Simulation summary

r²SCAN run on monoclinic Sc₁₆Co₂₄NiIr₇ [C2/m, monoclinic] finished: modulus of elasticity in shear = 59 GPa, elastic modulus (E) = 156 GPa
HSE06, as a correction to r2SCAN run on Ag2ZnSiTe4 [I-4], (102) surface (remark: a learned potential puts a cut that couldn't be used 0.08 J/m² lower) finished: depth of the HSE06 conduction band minimum below the vacuum level = 4.02 eV, ionization energy of the lowest-energy surface (HSE06) = 5.54 eV
r²SCAN run on tetragonal MnFe₄B₂P [I4/mcm, tetragonal] finished: largest atomic magnetic moment = 2.69 Bohr magnetons, saturation magnetization = 1.67 T, spin polarization ratio at the Fermi energy (absolute value) = 23 %, FM stabilisation energy against the most favourable competing order = 25 meV per magnetic atom; vs measured: MnFe4B2P (alloy, tetragonal Cr5B3 type, I4/mcm): saturation moment per atom = 0.9387 μB (5 K, SQUID magnetometry)
r2SCAN+U run on 2H-barium manganese trioxide [P6₃/mmc, hexagonal] finished: largest atomic magnetic moment = 2.54 Bohr magnetons, saturation magnetization = 0.00 T, FM stabilisation energy against the most favourable competing order = -106 meV per magnetic atom; vs measured: ordered moment = 1.31 μB (for Mn, 1.7 K, neutron powder diffraction)
r2SCAN+rVV10 run on monoclinic CaAs₂P [C2/m, monoclinic] finished: volume per atom = 22.0 Å³ per atom
r²SCAN run on Ti3SnC2 MAX phase [P63/mmc], (10-12) surface finished: workfunction = 3.45 eV
r²SCAN run on YZr [Pbcm] finished: largest atomic magnetic moment = 0.12 Bohr magnetons, saturation magnetization = 0.04 T, spin polarization ratio at the Fermi energy (absolute value) = 9 %, FM stabilisation energy against the most favourable competing order = 8 meV per magnetic atom
RPA on RPBE's orbitals, for r2SCAN+rVV10's lowest face run on cubic LiSc₂Os [Fm3̄m, cubic] finished: RPA surface energy = 1.50 J m-2
r²SCAN run on monoclinic Tb₂Ir₂Ga(001) [C2/c, monoclinic] finished: workfunction = 3.25 eV
r²SCAN run on cubic Pd₃Al [Pm3̄m, cubic] finished: compression modulus = 182 GPa
r²SCAN run on monoclinic MoGeAs [C2/m, monoclinic] finished: volume per atom = 16.9 Å³ per atom
HSE06 run on orthorhombic Ba₂Si₅N₈ [Pmn2₁, orthorhombic] finished: volume per atom = 12.6 Å³ per atom
r2SCAN+rVV10 run on B2 ScCu [Pm-3m], (211) surface finished: workfunction = 3.36 eV
r²SCAN run on B2 YIr [Pm3̄m, cubic], neutral yttrium vacancy, yttrium-rich environment finished: E_f = 4.37 eV
r²SCAN run on Mg8Hg3SnS12 [P1], (11-1) surface finished: γ_surf = 0.47 J m-2
r²SCAN run on orthorhombic Cs₅GeAs₃ [Pnma, orthorhombic] finished: heat of formation = -0.57 eV/atom
r2SCAN+rVV10 run on orthorhombic YRu₂CP [Cmcm, orthorhombic] finished: modulus of elasticity in shear = 89 GPa, elastic modulus (E) = 234 GPa
r²SCAN run on hexagonal Ta₃SiC₂ [P6₃/mmc, hexagonal], neon at an interstitial site (remark: with the framework broken) finished: Ne binding energy (one added atom) = -4.79 eV
r²SCAN run on hexagonal PrNiSb [P6₃/mmc, hexagonal] finished: volume per atom = 23.1 Å³ per atom
r²SCAN run on orthorhombic Sr₂CuGeSi₂ [Fmmm, orthorhombic] finished: modulus of elasticity in shear = 51 GPa, elastic modulus (E) = 122 GPa
r²SCAN run on marcasite iron disulphide finished: mass per unit volume = 4.93 g/cm³, energy above the lowest-energy combination of other phases = -94 meV per atom, cohesion energy = 4.04 eV/atom; vs measured: density = 4.88 g/cm³ (marcasite, given as specific gravity), cohesive energy = 3.92 eV per atom (marcasite)
r²SCAN run on monoclinic Sc₄HfN₄ [Cm, monoclinic] finished: volume per atom = 12.8 Å³ per atom
r2SCAN+rVV10 run on rhombohedral LiNi₂Cu₃ [R3̄m, rhombohedral] finished: heat of formation = 0.03 eV/atom
r²SCAN run on cubic CaIn₅O₈ [F4̄3m, cubic] finished: E_surf for the lowest-energy termination of the most easily formed face = 0.72 J m-2